First-principles data

| formula | space group | system | measured | method | theoretical band-gap energy [eV] |
|---|---|---|---|---|---|
| CoNi2Si6 | Immm | -1% biaxial strain in the (001) plane | - | DFT-PBEsol | 0.00 |
| NbZr2TiSi4 | Pm | - | - | DFT-PBE | 0.00 |
| cubic barium titanium oxide | Pm-3m | - | band gap = 3.41 eV (thermal gap from high-temperature equilibrium conductivity (above 600 C), conductivity minimum vs PO2) | PBE0 | 3.87 |
| ZrSi5N8 | I-4 | (001) in-plane biaxial strain of +0.75% | - | HSE06@PBE | 4.83 |
| Sr2ZrSnO6 | P4/m | - | - | HSE06@PBE | 5.18 |
| ZrAl | P4/mmm | uniaxial strain ε = -0.8% along [001] | unstrained ZrAl (Cmcm): band gap = 0 eV (metallic, no gap) | DFT (LDA) | 0.00 |
| 2H-ScCuO2 | - | (10-10) in-plane biaxial strain of -1.2% | unstrained ScCuO2 (3-layer polytype, R-3m): optical gap = 3.88 eV (powder, UV-vis absorption spectra) | B3LYP | 4.03 |
| KNa2SbI6 | P4/m | - | - | PBE+D3(BJ) | 0.17 |
| MnCoAsCl | P3m1 | at 4 GPa | - | DFT-PBEsol | 0.00 |
| epsilon-cobalt monosilicide | - | - | - | PBE0 | 0.00 |
| SrLi4CTe | R3m | under 3 GPa pressure | - | r2SCANh | 0.62 |
| Ti2NbN3 | C2/m | 44% unlike-species pairs, C2/m ordering | - | DFT-r2SCAN | 0.00 |
| cubic calcium tin oxide | - | - | CaSnO3 (orthorhombic perovskite): band gap = 4.4 eV | RPBE | 1.80 |
| Na2TaNbO6 | R3 | - | - | LAK | 3.27 |
| thortveitite-type indium digermanate | - | under 12 GPa pressure | In2Ge2O7 (C2/m) at ambient pressure: band gap = 4.43 eV | rSCAN | 2.85 |
| In2AlAs3 | I-4m2 | - | - | MS2 | 0.73 |
| LuNaSSe | I41md | +1.5% uniaxial strain along [110] | - | PBE+rVV10L | 1.92 |
| BaCa2As2 | P-3m1 | - | - | GW (G₀W₀@PBE) | 2.17 |
| gallium(II) selenide | - | two-dimensional (2D) nanosheet | - | HSE06@PBE | 3.01 |
| LiBiO2 | P4mm | - | - | HSEsol | 2.17 |
| GaAlSb2 | Cm | -1.5% uniaxial strain along [010] | - | DFT-PBE | 0.42 |
| ZrW2MoSe8 | P-6m2 | - | - | PBE+D3(BJ) | 0.00 |
| Y2HfSiO7 | Cm | uniaxial strain ε = +1% along [001] | - | PBE0@PBE | 7.25 |
| NbSi4C3Ge2 | P3m1 | at 3 GPa | - | DFT-PBEsol | 0.00 |
| magnesium metastannate | R3c | uniaxial strain ε = -2% along [0001] | MgSnO3 (phase not stated): optical gap = 3.38 eV (film, direct allowed, spray-deposited from 1:1 Mg:Sn solution, annealed at 500 C, Tauc plot) | PBE0@PBE | 4.77 |
| K2RbBiBr6 | Fm-3m | same cell size and shape as K2RbBiI6 | - | DFT (LDA) | 3.25 |
| NiPS3 | C2/m | +0.5% biaxial strain in the (001) plane | NiPS3 (C2/m): optical gap = 1.8 eV (roughly, the onset of absorption above weak d–d peaks, between 10 and 400 K, by spectroscopic ellipsometry, on a single crystal) | DFT-HSE06 | 2.84 |
| PbHfO2S | P4/mmm | under 5 GPa pressure | - | rev-vdW-DF2 | 1.41 |
| ordered W0.75Mo0.25SSe | Cm | - | - | PBE0@PBE | 1.94 |
| Y2CoGa8 | P4/mmm | (110) in-plane biaxial strain of +2.4% | - | DFT-PBE | 0.00 |
| B2 TiZn | Pm-3m | - | - | LDA (VWN) | 0.00 |
| Ga2TiO5 | C2/c | uniaxial strain ε = -0.8% along [010] | - | DFT-PBE | 2.35 |